Calculated properties

r2SCAN+U predicts that CuBeO2 [Pna21] has a V/N of 9 Å³/atom.

r2SCAN predicts that LiF [Fm-3m] has a V/N of 8 Å³/atom. In the lab, it shows a volume of 8.17 Å³/atom (diffraction).

r2SCAN gives Ca4P2Se [I-42d] a V/N of 24 Å³/atom.

HSE06+D3 gives MgV2Se4 [C2/c] a V/N of 20 Å³/atom.

r2SCAN+rVV10 gives Pb3S [I4/mmm] a V/N of 30 Å³/atom.

r2SCAN predicts that Os5Re2MoC2 [P-6m2] has a V/N of 13 Å³/atom.

r2SCAN predicts that GaLaO3 [P21/m] has a V/N of 14 Å³/atom. In experiments on GaLaO3 (Pnma), the volume is 11.74 Å³/atom (diffraction).

PBEsol gives Co2ZrSm2Si3 [Cmcm] a V/N of 17 Å³/atom.

r2SCAN gives NbFeCa2O6 [C2/c] a V/N of 12 Å³/atom.

r2SCAN gives HfTi2N4 [C2/m] a V/N of 12 Å³/atom.

r2SCAN+rVV10 predicts that AsCl5 [P4/nmm] has a V/N of 29 Å³/atom.

r2SCAN predicts that YGeO3 [P41212] has a V/N of 14 Å³/atom.

r2SCAN gives In2Be3O4 [Cmm2] a V/N of 12 Å³/atom.

r2SCAN predicts that LaRh [P63/mmc] has a V/N of 26 Å³/atom.

r2SCAN gives Al8Mn4Y [I4/mmm] a V/N of 15 Å³/atom.

r2SCAN gives Ag2OF [Pnna] a V/N of 14 Å³/atom.

r2SCAN predicts that Ti2Mn2H [P4/mmm] has a V/N of 13 Å³/atom.

r2SCAN+rVV10 gives HfGeAs2 [Pmmn] a V/N of 19 Å³/atom.

r2SCAN predicts that Ta5ZrC2 [P21/m] has a V/N of 15 Å³/atom.

r2SCAN+rVV10 gives NiSb2Te5 [P1] a V/N of 30 Å³/atom.

r2SCAN gives Co7Ge [C2/m] a V/N of 11 Å³/atom.

r2SCAN+rVV10 gives CdScCeH7 [P4/nmm] a V/N of 11 Å³/atom.

r2SCAN predicts that W2Re3Os4B [P-6m2] (no spin) has a V/N of 14 Å³/atom.

r2SCAN predicts that Co8Ge [R-3] has a V/N of 11 Å³/atom.

r2SCAN+rVV10 predicts that Ge2SiP4 [C2/m] has a V/N of 22 Å³/atom.

r2SCAN+U predicts that CoLiO2 [Pna21] has a V/N of 11 Å³/atom. Measurements on CoLiO2 (R-3m) find a volume of 8.04 Å³/atom (298 K, diffraction).

r2SCAN predicts that ZrLuCN [R3m] has a V/N of 13 Å³/atom.

r2SCAN predicts that Co3B2 [Pmmn] has a V/N of 8 Å³/atom.

r2SCAN predicts that Ti2RuO [Cmcm] has a V/N of 12 Å³/atom.

r2SCAN gives Cu2IrMn3 [C2/m] a V/N of 13 Å³/atom.

r2SCAN+rVV10 predicts that Cs2FeVSe4 [P4222] has a V/N of 31 Å³/atom.

r2SCAN+rVV10 predicts that Mo4MnCoNiB7N7S8Cl6 [P3] has a V/N of 16 Å³/atom.